Calculated properties

| crystal | space group | method | orientation-averaged shear modulus G [GPa] | effective isotropic Young modulus Y [GPa] | Poisson's ratio of a randomly oriented polycrystal | elastic stiffness c11 [GPa] | elastic stiffness c12 [GPa] | elastic stiffness c13 [GPa] | measured |
|---|---|---|---|---|---|---|---|---|---|
| zinc-blende ZnSe | F-43m | AM05 | 29.5 | 76.3 | 0.294 | 86.6 | 49.4 | 49.4 | shear modulus = 29.1 GPa, Young's modulus = 75.4 GPa (polycrystal, ultrasonic pulse-echo overlap), Poisson's ratio = 0.28 (zinc blende), C11 = 89.5 GPa (cubic, single crystal, 300 K, ultrasonic), C12 = 50.2 GPa (cubic, single crystal, 298 K) |
| cubic perovskite TlMnCl3 | Pm-3m | BLYP | 13.5 | 35.3 | 0.305 | 46.1 | 22.1 | 22.1 | - |
| sylvanite AgAuTe4 | - | vdW-DF2 | 12.8 | 32.5 | 0.273 | 41.7 | 17.2 | 18.7 | - |
| hcp Hf | P63/mmc | SCAN | 54.0 | 140 | 0.294 | 186 | 74.1 | 74.7 | shear modulus = 56 GPa (293 K), Young's modulus = 138 GPa (hcp), Poisson's ratio = 0.26 (hcp, 298 K), C11 = 188.1 GPa (hexagonal, single crystal, 298 K), C12 = 77.2 GPa (hcp, single crystal, 298 K, contains 4.1 mass% Zr), C13 = 66.1 GPa (α, hcp, single crystal, 298 K, adiabatic) |
| Bi12GeO20 | I23 | RPBE | 16.4 | 42.9 | 0.310 | 78.4 | 17.1 | 17.1 | shear modulus = 32 GPa, Young's modulus = 82 GPa, Poisson's ratio = 0.28, C11 = 128 GPa (single crystal, constant electric field), C12 = 30.5 GPa (point group 23, single crystal) |
| ilmenite iron(II) titanate | - | r²SCAN+D3 | 74.1 | 199 | 0.339 | 347 | 166 | 146 | - |
| alpha-titanium | - | AM05 | 47.3 | 125 | 0.324 | 184 | 87.8 | 81.4 | shear modulus = 45 GPa, Young's modulus = 117 GPa (hcp), Poisson's ratio = 0.34 (>99% purity), C11 = 162.4 GPa (single crystal), C12 = 92 GPa (α, hexagonal close-packed, single crystal, 298 K, adiabatic), C13 = 69 GPa (hcp, single crystal, 298 K) |
| ErPdBi | F-43m | AM05 | 43.4 | 112 | 0.294 | 145 | 64.0 | 64.0 | Young's modulus = 110 GPa (half-Heusler, polycrystal, spark plasma sintered, PEM) |
| magnesium aluminate spinel | Fd-3m | r²SCAN+D3 | 107 | 274 | 0.276 | 287 | 163 | 163 | shear modulus = 112 GPa (ceramic, 298 K, extrapolated to zero porosity), Young's modulus = 280 GPa (ceramic, 298 K, extrapolated to zero porosity), Poisson's ratio = 0.26 (spinel, polycrystal), C11 = 282.9 GPa (spinel, single crystal, 298 K, adiabatic, synthetic crystal, ultrasonic pulse-echo-overlap), C12 = 155.4 GPa (spinel, single crystal, 298 K, adiabatic, synthetic crystal, ultrasonic pulse-echo-overlap) |
| Cs2W3O9(TeO3) | P63 | vdW-DF-cx | 32.4 | 81.7 | 0.263 | 163 | 60.3 | 29.7 | - |
| C15 ZrMo2 | - | OFR2 | 63.7 | 173 | 0.357 | 275 | 164 | 164 | shear modulus = 66.1 GPa (longitudinal and transverse sound velocities) |
| Mo (molybdenum) | - | DFT (LDA) | 129 | 338 | 0.309 | 518 | 183 | 183 | shear modulus = 120 GPa (polycrystal, arc-cast), Young's modulus = 324 GPa (bcc, 298 K), Poisson's ratio = 0.307, C11 = 440.8 GPa (bcc, single crystal, 298 K), C12 = 176 GPa (single crystal, 293 K, ultrasonic) |
| spinel ZnFe2O4 | Fd-3m | r²SCAN0 | 84.4 | 222 | 0.316 | 279 | 162 | 162 | shear modulus = 62.5 GPa (single crystal, Hill average of ultrasonic elastic constants of Watanabe et al.), C11 = 233.8 GPa (single crystal, 0 K, ultrasound velocity), C12 = 148.4 GPa (ultrasonic phase comparison) |
| cyanospinel potassium tetracyanozincate | - | revPBE | 4.70 | 12.6 | 0.345 | 20.9 | 10.0 | 10.0 | - |
| infinite-layer LaNiO2 | - | B3LYP | 60.2 | 159 | 0.318 | 288 | 140 | 51.4 | - |
| Cr2GaC (chromium gallium carbide) | P63/mmc | PBE+D3 | 129 | 314 | 0.219 | 339 | 80.1 | 122 | - |